formula & symmetry & case & functional & remark & result & expt. \\
\hline
TaNbIr$_{2}$ & P4/mmm, tetragonal & - & GGA-PBE & - & DOS within ~0.2 eV of E$_{F}$ 0.770 states/eV per atom & - \\
MgCoPCl & I$\bar{4}$m2, tetragonal & - & GGA-PBE & not the ground state & max. atomic spin moment m$_{s}$ 1.760 μ_B & - \\
SrMg$_{2}$Al & P4/mmm, tetragonal & on the lattice of SrMg2Tl & GGA-PBEsol & - & softest optical mode frequency at q = 0 (negative if unstable) 107.5 cm^-1 & - \\
Li4FeAl3O8 & R-3m & - & PBE+U & - & a-axis lattice constant 5.736 Å; lattice parameter c 14.41 Å & - \\
LiPO$_{2}$H$_{2}$ & C2/m, monoclinic & - & PBE+D3(BJ) & - & directionally averaged hole effective mass (harmonic mean) 3.443 m_0 & - \\
Zr$_{3}$NbN$_{4}$ & P4/mmm, tetragonal & - & r²SCAN & - & a-axis lattice constant 3.212 Å; lattice parameter c 9.103 Å; density 7.471 g/cc; ⟨d$_{NN}$⟩ 2.246 Å & - \\
NiHg4 & Im-3m & - & rev-vdW-DF2 & without LO-TO splitting & highest phonon wavenumber at q = 0 (without LO–TO splitting) 200 cm^-1 & - \\
Co$_{2}$ZrSi$_{6}$ & I4/mmm, tetragonal & - & GGA-PBE & - & softest optical mode frequency at q = 0 (negative if unstable) 133.3 cm^-1 & - \\
TiNbO$_{4}$ & I$\bar{4}$m2, tetragonal & at 2.5 GPa & MACE-MPA-0 (machine-learned potential) & - & volume 12.3 Å³/atom & - \\
HfZrS$_{3}$Se & - & atomically thin sheet & HSE & - & calculated minimum direct band gap 1.488 eV & - \\
ScTaInC & P$\bar{6}$m2, hexagonal & - & PET-OMat-S (machine-learned potential) & - & softest optical mode frequency at q = 0 (negative if unstable) 51.57 cm^-1 & - \\
Cu$_{3}$PTe$_{4}$ & I$\bar{4}$2m, tetragonal & -2% biaxial strain in the (100) plane & MACE-MPA-0 (machine-learned potential) & - & volume 25.9 Å³/atom & - \\
LaGa$_{2}$ & P6/mmm, hexagonal & -1.5% biaxial strain in the (0001) plane & GGA-PBEsol & - & DOS within ~0.2 eV of E$_{F}$ 0.601 states/eV per atom; average band velocity magnitude at E$_{F}$ 4.399 10⁵ m/s; strain energy 6.281 meV atom⁻¹; mean biaxial stress (tension positive) -2.908 GPa & - \\
Pb$_{2}$TiMnO$_{6}$ & P4/mmm, tetragonal & +2% biaxial strain in the (001) plane & MACE-MPA-0 (machine-learned potential) & - & volume 12.6 Å³/atom & - \\
PbBi & C2/m, monoclinic & +0.5% uniaxial strain along [100] & PET-OMAD-S (machine-learned potential) & doubtful: it relaxed to a cell whose proportions differ from the given one's by over 8% & strain energy 0.067 meV atom⁻¹; uniaxial stress (tension positive) 0.128 GPa & - \\
ZrSe$_{2}$ & P2$_{1}$/c, monoclinic & - & MACE-MPA-0 (machine-learned potential) & - & volume 23.5 Å³/atom & - \\
LaGd$_{3}$O$_{6}$ & P3m1, trigonal & - & r²SCAN+rVV10 & doubtful: it includes the strain energy of another functional's geometry & heat of formation -3.73 eV atom⁻¹ & - \\
NaH$_{6}$TeO$_{6}$F & R3, rhombohedral & -2.4% uniaxial strain along [0001] & HSE06@PBE & - & calculated minimum direct band gap 5.713 eV & - \\
CoNi$_{4}$Si$_{10}$ & I4/mmm, tetragonal & - & LDA & - & DOS within ~0.4 eV of E$_{F}$ 0.251 states/eV per atom & - \\
MgZnO2 & P4/mmm & - & r²SCAN & - & calculated energy gap 2.16 eV & Mg0.5Zn0.5O (alloy): band gap 4.5 eV (film) \\
rhombohedral MoS$_{2}$ & - & -0.5% biaxial strain in the (0001) plane & PBE+D3(BJ) & - & m$_{e}$* 0.59 m_0 & MoS2 (P63/mmc): electron mass 0.85 m_e (approximate, electron-doped surface layer, density of order 1e13 cm-2, ARPES) \\
Hg$_{2}$SSe & Amm2, orthorhombic & on the lattice of Pb2SSe & rVV10 & doubtful & DOS within ~0.2 eV of E$_{F}$ 0.294 states/eV per atom & - \\
GeSi$_{2}$N$_{4}$ & Cc, monoclinic & -2.4% uniaxial strain along [010] & GFN1-xTB (tight binding) & - & volume 10.8 Å³/atom & - \\
Hf$_{2}$Zr$_{2}$Se$_{4}$Te$_{3}$S & - & atomically thin sheet, +2% uniaxial strain along a shortest lattice vector & GGA-PBE & - & EA 4.97 eV & - \\
CsSbO2 & C2/c & - & GGA-PBEsol & - & volume 23.4 Å³/atom & - \\
NbIrCo$_{2}$ & P4/mmm, tetragonal & - & MACE-MPA-0 (machine-learned potential) & - & softest optical mode frequency at q = 0 (negative if unstable) 120.0 cm^-1 & - \\
NaAuTe & P6$_{3}$/mmc, hexagonal & -0.5% uniaxial strain along [0001] & vdW-DF & - & volume 28.1 Å³/atom & unstrained NaAuTe (P63/mmc): volume 25.54 Å³/atom (diffraction) \\
WMoS$_{2}$Se$_{2}$ & Cm, monoclinic & +1.5% biaxial strain in the (100) plane, other dimensions held & r²SCAN+D3(BJ) & - & directionally averaged hole effective mass (harmonic mean) 0.729 m_0; strain energy 6.780 meV atom⁻¹; mean biaxial stress (tension positive) 3.811 GPa & - \\
Bi$_{2}$Te$_{3}$ & R$\bar{3}$m, rhombohedral & +0.75% biaxial strain in the (0001) plane & MS2 & - & calculated minimum direct band gap 0.224 eV & unstrained Bi2Te3 (R-3m): smallest direct gap 0.18 eV \\
Cd$_{5}$Se$_{2}$Te$_{3}$ & I$\bar{4}$m2, tetragonal & at 1 GPa & PW91 & - & calculated energy gap 0.45 eV & CdSe0.4Te0.6 (alloy) at ambient pressure: band gap 1.32 eV (minimum of gap versus composition) \\
chalcopyrite ZnGeAs$_{2}$ & I$\bar{4}$2d, tetragonal & - & HSE06@PBE & - & calculated energy gap 0.92 eV & band gap 1.16 eV (chalcopyrite) \\
Bi$_{2}$NbTe$_{3}$ & P$\bar{3}$m1, trigonal & - & rev-vdW-DF2 & doubtful: it relaxed to a cell whose proportions differ from the given one's by over 8% & softest optical mode frequency at q = 0 (negative if unstable) -150.9 cm^-1 & - \\